Simulation summary

crystal	symmetry	system	method	remark	result	experimental value
rhombohedral Li6BaBi2Te	R3m	temperature: 300	Boltzmann equation in r²SCAN+rVV10	relaxed again to a volume 10% larger than its try's	direction-averaged lattice contribution to the thermal conductivity at 300 K from Boltzmann transport theory at the r2SCAN level 1.36 W/(m·K); r2SCAN BTE phonon thermal conductivity κ_ph in the direction of poorest heat conduction at 300 K 1.11 W/(m·K); anisotropy factor κ_lat(max)/κ_lat(min) at T = 300 K from the BTE with the r2SCAN meta-GGA 1.33; average relative linewidth ⟨Γ/ω⟩ at 300 K from the r2SCAN phonon Boltzmann equation 6.07 %; off-diagonal share of the lattice thermal conductivity at 300 K from r2SCAN Boltzmann transport 16.33 %	-
orthorhombic Li2In3Ge3 (100)	Imm2	-	DFT (r2SCAN)	-	WF 4.41 eV	-
tetragonal LiSrGaAl2N4	P42/m	-	r²SCAN+rVV10	-	V/N 11.6 Å^3/atom	-
tetragonal Sr6PbFe4O10Br4Cl2	P-4m2	-	r²SCAN+U	-	net magnetic moment μ 0.00 μ_B/atom	-
monoclinic NdScTe6	C2/m	-	r²SCAN+rVV10, for the best-conducting or the mean polarisation	above a zero of ε1 at 3.47 eV that is too damped to count	lowest plasmon energy for the electric field along the most conductive direction or averaged over directions 16.42 eV	-
tetragonal thallium gallium ditelluride	I4/mcm	-	r²SCAN+rVV10	-	V/N 30.6 Å^3/atom	volume 30.48 Å³/atom (diffraction)
MgNbO3	R3c	-	DFT (r2SCAN)	-	bulk modulus B 185 GPa	-
trigonal RbSn3Sb3	P3m1	-	hybrid DFT (HSE06)	-	calculated E_g 0.00 eV	-
orthorhombic Ga2Se5	Pnn2	-	hybrid DFT (HSE06)	-	heat of formation -0.48 eV atom⁻¹	-
tetragonal zinc tin nitride	P-4m2	-	r²SCAN+rVV10	-	net magnetic moment μ 0.00 μ_B/atom	-
rhombohedral MoNS	R-3m	-	r²SCAN+rVV10	-	shear modulus of elasticity 48 GPa; Young's modulus (Y) 121 GPa	-
cubic BaSnO3	Pm-3m	-	Boltzmann equation in r²SCAN	-	off-diagonal share of the lattice thermal conductivity at 300 K from r2SCAN Boltzmann transport 4.00 %; anisotropy factor κ_lat(max)/κ_lat(min) at T = 300 K from the BTE with the r2SCAN meta-GGA 1.00; r2SCAN BTE phonon thermal conductivity κ_ph in the direction of poorest heat conduction at 300 K 8.42 W/(m·K); average relative linewidth ⟨Γ/ω⟩ at 300 K from the r2SCAN phonon Boltzmann equation 2.30 %; direction-averaged lattice contribution to the thermal conductivity at 300 K from Boltzmann transport theory at the r2SCAN level 8.42 W/(m·K)	thermal conductivity 9.7 W/(m K) (polycrystal, 95% dense, 295 K, from thermal diffusivity and heat capacity)
hexagonal CaInSn	P63mc	-	DFT (r2SCAN)	-	V/N 29.7 Å^3/atom	-
ScZr4Os5	P4/m	(501) surface	DFT (r2SCAN)	-	γ_surf 2.82 J m⁻²	-
tetragonal Li4Cu2TaVS8	P-4m2	-	DFT (r2SCAN)	-	density 2.74 g/cm³; ΔE vs. competing phases 39 meV/atom; E_coh 4.25 eV atom⁻¹	-
monoclinic Ta7Nb11Te24	P2/m	-	rev-vdW-DF2	the magnetic order is undecided	maximum atomic magnetic moment μ_max 0.10 Bohr magnetons; μ_0M 0.01 T; absolute value of the spin polarization at E_F 3 %	-
AlB2	P6/mmm	spin-orbit: if heavy	DFT (r2SCAN)	-	electrical resistivity due to phonon scattering at 300 K in the direction of highest conductivity (r²SCAN plus any spin-orbit coupling correction) 3.53 μΩ-cm; resistivity anisotropy ρ_max/ρ_min (r2SCAN, with any spin-orbit correction) 1.19; electrical resistivity due to phonon scattering at 77 K in the Ziman approximation, using r2SCAN with any correction for spin-orbit interaction 0.11 μΩ-cm; relative increase in electron-phonon resistivity with temperature at 300 K in r²SCAN (spin-orbit correction included, if any) 0.551 % per K; electron Drude lifetime τ_D at T = 300 K from r2SCAN, with spin–orbit correction if any 14.6 fs; Drude plasma energy at the r2SCAN level, with any correction for the spin-orbit interaction 9.19 eV	-
PbHfO3	R3c	-	Meep, on r²SCAN with the gap of HSE06	-	metalens zone efficiency at 365 nm 86 %	-
orthorhombic Ni4TaNb4Sb3O24	Cmm2	-	r²SCAN+U	-	net magnetic moment μ 0.00 μ_B/atom	-
tetragonal zinc germanium dinitride	P-4m2	-	DFT (r2SCAN)	-	shear modulus of elasticity 104 GPa; Young's modulus (Y) 264 GPa	-
tetragonal ZnGa2GeAs4	I-4	-	r²SCAN+rVV10	-	heat of formation -0.32 eV atom⁻¹	-
hexagonal NdPdSn	P-62m	-	DFT (r2SCAN)	-	bulk modulus B 95 GPa	-
trigonal AlSnAsO6	P312	-	DFT (r2SCAN)	-	shear modulus of elasticity 136 GPa; Young's modulus (Y) 339 GPa	-
trigonal Rb4Cu6O5	P31m	-	r²SCAN+U	-	net magnetic moment μ 0.00 μ_B/atom	-